According to DFT (r2SCAN), ScGe2BiO6 (Amm2) has a volume of 14.4 Å3/atom.
At the DFT-PBE level, cubic perovskite CsSnI3 (-2.4% biaxial strain in the (111) plane, other dimensions held) (remark: doubtful) shows an energy difference ΔE with respect to the unstrained lattice of 6.680 meV/atom.
At the DFT-PBE level, trigonal MgBrI (P3m1, trigonal) shows a calculated band gap of 3.22 eV.
In the lab, unstrained SiC (6-layer polytype, P63mc) shows a volume of 10.36 Å³/atom (diffraction). At the Tersoff (force field) level, moissanite-6H (SiC) (+1% biaxial strain in the (0001) plane) shows a volume of 10.0 Å3/atom.
At the non-SCC DFTB (tight binding) level, α-cristobalite SiO2 (P41212) shows a frequency of the lowest Γ-point optical mode (negative values denote imaginary frequencies) of 35.29 1/cm.
At the PET-OMAD-S (machine-learned potential) level, tetragonal W3MoGe3Si5 (P4mm, tetragonal) (+2.4% biaxial strain in the (001) plane, other dimensions held) shows an energy difference ΔE with respect to the unstrained lattice of 22.63 meV/atom and an avg. in-plane stress (+ = tension) of 10.29 GPa.
In experiments on ZnSe (F-43m), the bulk modulus is 64.57 GPa. According to PBE+D3(BJ), wurtzite ZnSe has an incompressibility of 63 GPa.
According to DFT-PBEsol, cubic SrCaSn2O6 (Fm-3m, cubic) has a G_H of 90.49 GPa, an aggregate Young's modulus Y (VRH) of 228.2 GPa, a C11 of 313.5 GPa, a C12 of 81.85 GPa, a C44 of 76.66 GPa and a Poisson's ratio ν_H in the Hill approximation of 0.261.